Crystal & Symmetry & System & Functional & Remark & Result & experiment \\
\hline
triclinic Sr$_{5}$V$_{2}$Mn$_{3}$O$_{15}$ & #1 & - & PBE+U & - & cell volume per atom 12.9 Å³/atom & - \\
orthorhombic ordered Sn$_{0.5}$Si$_{0.5}$O$_{2}$ & #65 & biaxially strained by -0.8% in the (100) plane & DFT-PBE & - & lowest zone-center optical phonon frequency (negative if imaginary) 137.7 cm⁻¹; orientationally averaged electronic relative permittivity ε$_{r}$,∞ 4.097 & - \\
MgCdO2 & P4/nmm & - & rev-vdW-DF2 & without LO-TO splitting & highest phonon wavenumber at q = 0 (without LO–TO splitting) 559 cm⁻¹ & - \\
trigonal GaAl$_{2}$BN$_{4}$ & #156 & - & DFT-PBEsol & - & C$_{13}$ 113.9 GPa; C$_{33}$ 482.9 GPa; C$_{44}$ 100.3 GPa & - \\
Li2FeO2F & P-3m1 & - & PBE+U & - & net magnetic moment μ 0.83 μB per atom & - \\
wurtzite zinc(II) sulfide & #186 & biaxially strained by -1.2% in the (0001) plane & HSE06@PBE & - & calculated lowest direct bandgap 3.237 eV & unstrained ZnS (2H, P63mc): band gap = 3.91 eV (2 K, gap at Gamma) \\
tetragonal KMnSb & #129 & - & DFT-PBE & - & net magnetic moment μ 0.00 μB per atom & - \\
NaLi2H3 & P-3m1 & +1% uniaxial strain along [11-20] & DFT-PBEsol & without LO-TO splitting & highest phonon wavenumber at q = 0 (without LO–TO splitting) 997 cm⁻¹ & - \\
tetragonal RuAl$_{2}$ & #139 & - & DFT-PBE & - & cell volume per atom 14.0 Å³/atom & - \\
trigonal ordered GaP$_{0.5}$As$_{0.5}$ & #156 & 17% unlike-species pairs, P3m1 ordering & PET-MAD-S 1.6 (machine-learned potential) & - & total energy with respect to the P3m1 configuration with 33% unlike-atom pairs -1.133 meV/atom & - \\
rhombohedral Co$_{3}$Pt$_{3}$Cu$_{2}$ & #160 & - & MACE-MPA-0 (machine-learned potential) & - & C$_{44}$ 61.95 GPa & - \\
tetragonal Cu$_{2}$HgSnS$_{4}$ & #121 & - & DFT-PBE & - & cell volume per atom 22.0 Å³/atom & - \\
Ga2Al2SnO8 & C2/m & +1% biaxial strain in the (001) plane & vdW-DF2 & - & calculated E$_{g}$ 2.63 eV & - \\
tetragonal ordered Cs$_{0.5}$Rb$_{0.5}$Cl$_{0.5}$I$_{0.5}$ & #99 & -3.6% equibiaxial strain in (001), other strain components zero & DFT (LDA) & - & electron effective mass m* 0.36 mₑ & - \\
tetragonal Ba$_{2}$MnHgS$_{4}$ & #123 & ↑↓↑↓ spin stacking of (100) planes & HSE03 & - & maximum local spin moment 4.106 Bohr magnetons & - \\
trigonal HfTa$_{2}$C$_{2}$Si & #164 & - & DFT-PBE & - & calculated E$_{g}$ 0.00 eV & - \\
orthorhombic HfMo$_{4}$CN$_{4}$ & #44 & - & DFT (LDA) & - & calculated E$_{g}$ 0.00 eV & - \\
ordered WS$_{0.5}$Se$_{1.5}$ & - & 2D sheet, uniaxial strain of +2% in the sheet plane, transverse to the shortest primitive vector & DFT-r2SCAN & - & in-plane lateral strain -0.397 % & - \\
rhombohedral In$_{5}$Cl$_{9}$ & #167 & biaxially strained by -1.2% in the (0001) plane & DFT-PBEsol & - & lattice parameter a 12.09 angstrom; c 17.54 angstrom; volumetric mass density 4.007 g/cm³; average nearest-neighbour interatomic distance 2.653 angstrom; shortest Cl–X distance (X in the first shell) 2.422 angstrom; distance from chlorine to the furthest atom in its first coordination sphere 2.639 angstrom & unstrained In5Cl9 (R-3c): a = 12.343, c = 17.831 Å (diffraction) \\
wurtzite beryllium selenide & - & - & DFT-PBEsol & - & lowest zone-center optical phonon frequency (negative if imaginary) 94.86 cm⁻¹; orientationally averaged electronic relative permittivity ε$_{r}$,∞ 6.122 & BeSe (F-43m): electronic permittivity = 6.1 \\
rhombohedral VTaCSi & #160 & -1% strain applied along the [0001] axis & DFT-PBE & - & electronic density of states near the Fermi level (within about 0.2 eV) 0.882 states/eV per atom; Fermi-surface average of v$_{F}$ 3.548 10⁵ m/s; energy difference ΔE with respect to the unstrained lattice 0.576 meV/atom; σ$_{uniaxial}$ (tensile > 0) -1.546 GPa & - \\
monoclinic zirconium(IV) selenide & #14 & - & DFT (LDA) & - & relative energy E$_{rel}$ (reference: Pca21 structure) -36.52 meV/atom & - \\
trigonal ordered W$_{0.5}$Mo$_{0.5}$SeTe & #156 & +0.8% strain applied along the [1$\bar{1}$00] axis & rev-vdW-DF2 & - & energy difference ΔE with respect to the unstrained lattice 0.622 meV/atom; σ$_{uniaxial}$ (tensile > 0) 1.131 GPa & - \\
cubic ZrCu$_{2}$Ag & #225 & - & SCAN & - & calculated E$_{g}$ 0.00 eV & - \\